Simulation summary

HISS run on AlP(001) surface [P4_2/mnm, #136], thickness t = 15.6 Å finished: calculated band gap = 2.82 eV [measured: bulk AlP (F-43m): band gap = 2.45 eV (300 K, indirect)]
hybrid DFT (HSE06) run on PdRu2Hf3 [P4/mmm, #123] finished: calculated band gap = 0.00 eV
B3PW91 run on RuTeSe [P2/m] (remark: doubtful) finished: calculated band gap = 0.88 eV
DFT (PBEsol) run on RuB [I4_1md, #109] finished: calculated band gap = 0.00 eV
hybrid DFT (HSE06) run on In2AgNi(100) surface [Imm2, #44], thickness t = 8.8 Å finished: calculated band gap = 0.00 eV
revM06 run on CuInSnTeSe3 [P1] finished: calculated band gap = 2.70 eV
HSE12s run on Pd6CuGa5 [P2/m] finished: calculated band gap = 0.00 eV
DFT (LDA) run on CoCuLaP2(100) surface [I-4m2, #119], thickness t = 7.9 Å finished: calculated band gap = 0.00 eV
DFT (PBEsol) run on Ga4InAsSb4 [Imm2, #44] finished: calculated band gap = 0.00 eV
DFT (PBEsol) run on Zr4Mg3(0001) surface [P6_3/m, #176], thickness t = 12.4 Å finished: calculated band gap = 0.00 eV
hybrid DFT (HSE06) run on Cd3Zn3S2TeSe3 [Pm] finished: calculated band gap = 1.70 eV
hybrid DFT (HSE06) run on ZrHfO(11-20) surface [P3m1, #156], thickness t = 6.5 Å finished: calculated band gap = 0.00 eV
DFT (LDA) run on Hf6C3N2O [C2/m], (100) surface, 20.5 Å film finished: calculated band gap = 0.00 eV
hybrid DFT (HSE06) run on GaCdAsS(11-20) surface [R3m, #160], thickness t = 8.1 Å finished: calculated band gap = 2.34 eV
hybrid DFT (HSE06) run on Cr2O3, thin film exposing the (010) face, thickness ~8 Å, Al replacing the outermost Cr atoms finished: calculated band gap = 3.35 eV
hybrid DFT (HSE06) run on Ba2ThCu2S5 [C2/m] finished: calculated band gap = 1.87 eV [measured: band gap = 1.86 eV (single crystal, single-crystal optical measurement)]
DFT (r2SCAN) run on Hf2RhAu3 [P4mm], (110) surface, 4.9 Å film finished: calculated band gap = 0.00 eV
DFT (r2SCAN) run on Cu3SbTe2S2 [P1, #1] finished: calculated band gap = 0.00 eV
HSE06@PBE run on Zn3MgGe2Si2O12 [P1, #1] finished: calculated band gap = 4.91 eV
r2SCAN+D3(BJ)-ATM+SOC run on Pd2ZrSi2(010) surface [Cmc2_1, #36], thickness t = 22.4 Å finished: calculated band gap = 0.00 eV
DFT (PBEsol) run on Pb2O3 [P21/c], (001) surface, 14.4 Å film finished: calculated band gap = 0.99 eV
HISS run on Bi2Ni(001) surface [Pa-3, #205], thickness t = 9.7 Å finished: calculated band gap = 0.00 eV
hybrid DFT (HSE06) run on ZnBa2(110) surface [I4/mmm, #139], thickness t = 11.5 Å finished: calculated band gap = 0.00 eV
hybrid DFT (HSE06) run on CuMgSb(10-10) surface [P6_3mc, #186], thickness t = 3.7 Å finished: calculated band gap = 0.00 eV
hybrid DFT (HSE06) run on Hf3MnIr2 [P4/mmm], (110) surface, 9.2 Å film finished: calculated band gap = 0.00 eV
hybrid DFT (HSE06) run on Ag8Rh(001) surface [I4/mmm, #139], thickness t = 4.1 Å finished: calculated band gap = 0.00 eV
HISS run on Ga3CuSc2(11-20) surface [P3m1, #156], thickness t = 4.2 Å finished: calculated band gap = 0.00 eV
DFT (r2SCAN) run on Pt7Rh3(100) surface [C2/m, #12], thickness t = 20.6 Å finished: calculated band gap = 0.00 eV
hybrid DFT (HSE06) run on MnCaCl6 [C2, #5], nanosheet, 1L finished: calculated band gap = 2.66 eV
hybrid DFT (HSE06) run on Cu4Al4S4TeSe3 [Pm] finished: calculated band gap = 0.81 eV
DFT (PBEsol) run on Nb2Ru3In [P4/mmm], (110) surface, 4.5 Å film finished: calculated band gap = 0.00 eV
DFT (r2SCAN) run on KLiS [P63/mmc], (11-20) surface, 6.2 Å film finished: calculated band gap = 2.64 eV